Computed values

compound  space group  case  functional  result  experiment
CsCl-type TiCo  -  -  PBE  formation energy per atom -0.40 eV/atom  formation enthalpy -82.6 kJ/mol (298 K, direct synthesis calorimetry)
Sb2O3  Pccn  +4.5% biaxial strain in the (001) plane  PBEsol  effective mass of electrons 0.57 m₀  -